{"formula": "orthorhombic ZnSiPBi", "sg": "I212121", "xc": "PET-OMat-S+D3(BJ) (machine-learned potential)", "volume per atom [Å3/atom]": 23.9}
{"formula": "L12 PtPd3", "case": "under biaxial strain of -2% in the (001) plane", "xc": "EAM (force field)", "volume per atom [Å3/atom]": 14.5}
{"formula": "rock-salt CsF", "sg": "Fm-3m", "case": "under uniaxial strain of +1.6% in the [001] direction", "xc": "WC", "volume per atom [Å3/atom]": 26.9, "experiment": "unstrained CsF (Fm-3m): volume = 27.11 Å³/atom (diffraction)"}
{"formula": "rhombohedral Bi3AsSe6", "sg": "R3m", "case": "under biaxial strain of +2% in the (0001) plane", "xc": "DFT (LDA)", "volume per atom [Å3/atom]": 26.2}
{"formula": "Pt3Cd", "sg": "Pm-3m", "case": "-0.8% biaxial strain in the (001) plane", "xc": "DFT-r2SCAN", "volume per atom [Å3/atom]": 16.0}
{"formula": "VWSi2C4", "sg": "P3m1", "xc": "DFT-r2SCAN", "volume per atom [Å3/atom]": 11.1}
{"formula": "Mn2B", "sg": "I4/mcm", "xc": "DFT-r2SCAN", "volume per atom [Å3/atom]": 8.6, "experiment": "volume = 9.29 Å³/atom (diffraction)"}
{"formula": "orthorhombic InAl3PSb3", "sg": "Pmm2", "xc": "DFT-HSE06", "volume per atom [Å3/atom]": 28.1}
{"formula": "rhombohedral HgCu", "sg": "R-3m", "xc": "PET-OMat-S (machine-learned potential)", "volume per atom [Å3/atom]": 16.7}
{"formula": "Mo5PtAl2", "sg": "P-4m2", "xc": "DFT-PBEsol", "volume per atom [Å3/atom]": 15.0}
{"formula": "trigonal NaLiMgSe2", "sg": "P3m1", "xc": "MS1", "volume per atom [Å3/atom]": 22.4}
{"formula": "rhombohedral CaCuF6", "sg": "R-3", "case": "under biaxial strain of -0.8% in the (0001) plane", "xc": "SevenNet-l3i5 (machine-learned potential)", "volume per atom [Å3/atom]": 13.9}
{"formula": "cubic BeO2", "sg": "Pa-3", "xc": "PET-OMAD-S (machine-learned potential)", "volume per atom [Å3/atom]": 6.5}
{"formula": "MgS", "sg": "P42/mnm", "xc": "DFT-PBEsol", "volume per atom [Å3/atom]": 23.5, "experiment": "MgS (Fm-3m): volume = 17.61 Å³/atom (diffraction)"}
{"formula": "rhombohedral HfZr2Se6", "sg": "R-3", "xc": "rVV10", "volume per atom [Å3/atom]": 26.0}
{"formula": "In2B3Sb5", "sg": "R3m", "xc": "PET-OMAD-S (machine-learned potential)", "volume per atom [Å3/atom]": 23.0}